Computed values

GFN1-xTB (tight binding) predicts that Ag3AuCl4 in P-43m has a lowest q = 0 optical phonon frequency ν$_{opt}$ (minus sign if imaginary) of 33.90 1/cm.

PET-MAD-S 1.6 (machine-learned potential) predicts that GaVC₂ in No. 160 (remark: without LO-TO splitting) has an ω$_{max}$(Γ) of 784 1/cm.

GGA-PBEsol gives W$_{3}$TlO$_{9}$ in P6mm ((10-10)-plane biaxial strain: -1.2%) a mean density of states in a window of roughly ±0.4 eV centred on E$_{F}$ of 0.142 states/eV per atom.

PBE0 predicts that antifluorite Li$_{2}$S has a calculated smallest direct gap of 5.971 eV.

LDA predicts that Hg4CdTe5 in Imm2 has a ΔH$_{f}$ of -0.2 eV atom⁻¹.

GGA-PBE gives Sr$_{2}$CrCoO$_{6}$ in P4/mmm a mean density of states in a window of roughly ±0.2 eV centred on E$_{F}$ of 0.576 states/eV per atom, a spin polarisation of the electronic states near the Fermi level of 17.66 % and a maximum local spin moment of 1.926 μ_B.

HSE predicts that Cs$_{2}$PbGeBr$_{6}$ in Fm-3m (with the lattice vectors of Cs$_{2}$PbGeCl$_{6}$) has a calculated bandgap energy of 0.6 eV.

revPBE+SOC predicts that a two-dimensional (2D) nanosheet of Sb$_{2}$Se$_{2}$Te (+2.25% in-plane biaxial strain) (remark: doubtful: it includes the strain energy of another functional's geometry) has a strain-induced change in total energy of -9.218 meV per atom.

GGA-PBE predicts that TiCu in R-3m has a volume of 15 Å³/atom. When TiCu (P4/mmm) is measured, the volume is 14.08 Å³/atom (diffraction).

TPSS predicts that a two-dimensional (2D) nanosheet of La$_{2}$GeBr$_{2}$ has an E$_{vac}$ − E$_{VBM}$ of 4.7 eV.

PBE+D3(BJ) predicts that LaBiAl$_{2}$O$_{6}$ in P4$_{2}$/mcm has a hole eff. mass (directional harmonic avg.) of 1.232 m_e.

GGA-PBEsol gives Zr$_{2}$Ta$_{3}$C$_{5}$ in C2/m ((001)-plane biaxial strain: +1.5%) a largest C–ligand distance in the first coordination shell of 2.336 angstrom and an out-of-plane strain ε$_{⊥}$ for the (001) orientation of -0.759 %.